{"compound": "Th2BiN2", "space_group": "I4/mmm", "system": "at 4 GPa", "method": "DFT (r2SCAN)", "volumetric change [%]": -4.933}
{"compound": "Fe9Ni3C5", "space_group": "P-62m", "method": "DFT (PBE)", "E_f [eV atom⁻¹]": 0.2}
{"compound": "Fe", "space_group": "I4/mmm", "system": "+1.2% uniaxial strain along [001]", "method": "EAM (force field)", "atomic volume [Å³ per atom]": 12, "experimental value": "unstrained Fe (Im-3m): volume = 11.64 Å³/atom (10 K, diffraction)"}
{"compound": "MoCrB₈", "space_group": "C2/m", "system": "external pressure of 9 GPa", "method": "PW91", "D(E) averaged from about 0.2 eV below to about 0.2 eV above E_F [states/eV per atom]": 0.097}
{"compound": "Ta₄Nb₂N₃", "space_group": "Cm", "system": "+2% equibiaxial strain in (001)", "method": "DFT (r2SCAN)", "D(E) averaged from about 0.2 eV below to about 0.2 eV above E_F [states/eV per atom]": 0.356, "E(ε) − E(0) [meV per atom]": 15.30, "average in-plane stress (tensile positive) [GPa]": 9.235}
{"compound": "Ga₃PAs₂", "space_group": "Pmm2", "system": "+1% equibiaxial strain in (100)", "method": "PET-OMat-S (machine-learned potential)", "E(ε) − E(0) [meV per atom]": 1.996, "average in-plane stress (tensile positive) [GPa]": 1.388}
{"compound": "Zr₄TiN₅", "space_group": "C2/m", "method": "PET-OMat-S (machine-learned potential)", "minimum optical phonon frequency ω_min at the Γ point (imaginary modes negative) [1/cm]": 130.1}
{"compound": "In₄GaP₅", "space_group": "Imm2", "method": "DFT (PBEsol)", "orientationally averaged effective hole mass (harmonic average) [m_e]": 0.139}
{"compound": "CrNbN₂", "space_group": "R3̄m", "system": "external pressure of 15 GPa", "method": "DFT (PBEsol)", "volumetric change [%]": -4.462}
{"compound": "B₂Nb₂SO₇", "space_group": "Cm", "system": "-3% biaxial strain in (010), no Poisson relaxation", "method": "DFT (PBE)", "orientationally averaged effective hole mass (harmonic average) [m_e]": 1.279, "E(ε) − E(0) [meV per atom]": 28.28, "average in-plane stress (tensile positive) [GPa]": -15.42}
{"compound": "MoSnS4", "space_group": "Cmmm", "method": "DFT (r2SCAN)", "unit-cell parameter a [Å]": 8.047, "cell length b [Å]": 8.129, "unit cell dimension c [Å]": 3.881, "ρ [g cm⁻³]": 4.486, "mean nearest-neighbour distance [Å]": 2.425}
{"compound": "WGeSi", "space_group": "Cm", "system": "uniaxial [010] strain of -4.5%", "method": "SevenNet-l3i5 (machine-learned potential)", "atomic volume [Å³ per atom]": 14}